Computed values

r2SCAN+rVV10 run on NiSn2Te3 (P21/m) finished: ΔEf = -0.23 eV/atom
isotropic Eliashberg theory in PBEsol run on cobalt phosphide (CoP) (Pnma) finished: superconducting transition temperature from isotropic Eliashberg theory = 0.0 K
DFT (r2SCAN) run on Fe-Co-Ir-Pt compound Fe6CoIrPt (P-3m1), (11-20) surface finished: vacuum work function = 4.90 eV
DFT (r2SCAN) run on A15 V3Pt finished: ΔEf = -0.49 eV/atom
DFT (r2SCAN) run on europium dysprosium silicide (Eu3Dy2Si3) (P4/mbm) (remark: 4f moments left out; the magnetic order is undecided) finished: largest local moment = 6.86 μ_B, saturation magnetic polarisation Js = 0.83 T, abs((N_↑ − N_↓)/(N_↑ + N_↓)) at EF = 36 %, ferromagnetic stabilization energy relative to the lowest competing magnetic order = -9 meV per magnetic atom
DFT (r2SCAN) run on LiMgNi2Ti8N12 (C2/m) finished: bulk modulus = 215 GPa
PBEsol+DMFT at 600 K with J = 0.2 eV and a fixed double counting run on Hf-Ti compound HfTi3 (R-3m), j: 0.2, double counting: fixed, bands: pbesol, kelvin: 600 finished: magnetic-ion contribution to the states at the poorer edge of the DMFT gap (0 if there is no gap or a wide band sets it) = 0.00 %
DFT (r2SCAN) run on cadmium zinc selenide (CdZnSe2) (P-4m2) finished: calculated density = 5.44 g cm⁻³, energy above the convex hull of competing phases = 15 meV per atom, E_coh = 2.69 eV/atom
DFT (r2SCAN) run on HfFe4P2 (P42/mnm), (110) surface finished: surface formation energy = 1.91 J/m2
AFQMC on cohesion (with the RPA's size correction) run on Al2BiP (I-42d) finished: auxiliary-field QMC cohesive energy E_coh = 3.65 eV/atom, relative correlation contribution to the cohesive energy = 46 %
r2SCAN+rVV10 run on ruthenium selenide (RuSe2) (P21/m), without spin polarization finished: V/N = 20.1 Å3/atom; vs measured: RuSe2 (Pa-3): volume 17.41 Å³/atom (diffraction)
r2SCAN+rVV10 run on ScVAsSe2 (P2/m) (remark: the magnetic order is undecided) finished: largest local moment = 2.42 μ_B, saturation magnetic polarisation Js = 0.03 T, abs((N_↑ − N_↓)/(N_↑ + N_↓)) at EF = 17 %, ferromagnetic stabilization energy relative to the lowest competing magnetic order = -75 meV per magnetic atom